Simulation summary

Q: What does PBE give for K6IrCrF12 in R-3m?
A: The largest local spin magnetic moment μ_spin is 2.807 μB.

Q: What does r2SCAN give for ordered W0.5Mo0.5N in Cc (biaxially strained by -2% in the (001) plane)?
A: The maximum first-shell N–neighbour separation r_max is 2.234 Å and the out-of-plane strain ε⊥ for the (001) orientation is 1.445 %.

Q: What does PBE+U give for Ba3CaMn4F16 in Cm?
A: The magnetic moment is 0.0 Bohr magnetons per atom.

Q: What does r2SCAN give for NbMo in Cmmm (biaxially strained by +3% in the (100) plane)?
A: The theoretical band-gap energy is 0.0 eV.

Q: What does PBE give for Hf3ZrO8 in Pmm2?
A: The electron band mass is 0.91 mₑ.

Q: What does LDA give for FeCo2 in P-6m2 (biaxially strained by +2.4% in the (0001) plane)?
A: The density of states N(E) averaged over approximately EF ± 0.2 eV is 1.751 states/eV per atom, the spin polarisation in the vicinity of the Fermi level is 18.37 % and the largest local spin magnetic moment μ_spin is 1.831 μB.

Task: estimate the SevenNet-0 (machine-learned potential) result for Ti3Ir3GeSi2 in P-6 (remark: without LO-TO splitting).
Answer: top zone-centre optical mode 402 cm^-1

Task: estimate the PBE result for PtNi3Al4 in R3.
Answer: formation enthalpy -0.7 eV/atom

Task: estimate the GW (G0W0@PBE) result for YScSi2O7 in C2.
Answer: theoretical band-gap energy 7.6 eV

Q: What does PBEsol give for PrBi2O4I in P4/mmm (+1% strain along the [100] axis, no transverse cell relaxation)?
A: The magnetic moment is 0.2 Bohr magnetons per atom.

Q: What does r2SCAN give for CsRbSnClI5 in Imm2?
A: The theoretical minimum direct band gap is 0.640 eV.

Task: estimate the r2SCAN result for Ti3Cr2N5 in C2/m.
Answer: magnetic moment 0.4 Bohr magnetons per atom

Task: estimate the r2SCAN result for ordered In0.25Ga0.25Al0.5P in P-4m2.
Answer: Voigt–Reuss–Hill shear modulus 47.75 GPa, modulus of elasticity (Hill average) 120.5 GPa, c11 159.3 GPa, c12 33.35 GPa and c13 61.74 GPa

Q: What does LDA give for Pt2InAs in Pmn21?
A: The a-axis lattice constant is 3.696 Å, the b-axis length is 6.235 Å, the c is 6.060 Å, the ρ is 13.79 g/cm³ and the mean nearest-neighbor separation is 2.558 Å.

Q: What does PBE+U give for Cu2NiF4 in Imma?
A: The a-axis lattice constant is 5.670 Å, the b-axis length is 6.211 Å and the c is 10.14 Å.

Q: What does MACE-MPA-0 (machine-learned potential) give for LaPdGa2 in Cmmm?
A: The cell volume per atom is 22 A^3/atom.

Q: What does PBE give for ordered In0.2Ga0.6Al0.2Sb in R3m (biaxially strained by -1% in the (0001) plane)?
A: The out-of-plane strain ε⊥ for the (0001) orientation is 0.502 %.

Task: estimate the PBEsol result for Co3Cu in P-3m1 (biaxially strained by -0.75% in the (11-20) plane).
Answer: a-axis lattice constant 2.453 Å, c 15.99 Å, ρ 9.516 g/cm³, mean nearest-neighbor separation 2.413 Å, shortest Co–neighbor distance in the first coordination shell 2.393 Å and maximum first-shell Co–neighbour separation r_max 2.513 Å

Q: What does WC give for FePdNi in Imm2?
A: The magnetic moment is 1.2 Bohr magnetons per atom.

Q: What does HSE06 give for ordered Si0.5Ge0.5 in Cm?
A: The theoretical band-gap energy is 1.2 eV.
In experiments on Si0.5Ge0.5 (alloy, amorphous), the optical gap is 1.43 eV (film, hydrogenated a-Si,Ge:H, about 50 at.% Ge, magnetron sputtered, Tauc plot).

Task: estimate the LDA result for ordered In0.25Ga0.75Te in P3m1 (remark: doubtful: it includes the strain energy of another functional's geometry).
Answer: formation enthalpy -0.3 eV/atom

Q: What does PET-OMAD-S (machine-learned potential) give for MoRu in P-6m2 (biaxially strained by +1.2% in the (0001) plane)?
A: The cell volume per atom is 14 A^3/atom.

Q: What does LDA give for Zr2Si2SO7 in Cm (remark: doubtful: it includes the strain energy of another functional's geometry)?
A: The formation enthalpy is -3.1 eV/atom.

Q: What does vdW-DF2 give for SiO2 in Pna21 (+1.5% biaxial strain in the (001) plane)?
A: The cell volume per atom is 14 A^3/atom.
Experiment gives unstrained SiO2 (P3221) a volume of 12.56 Å³/atom (diffraction).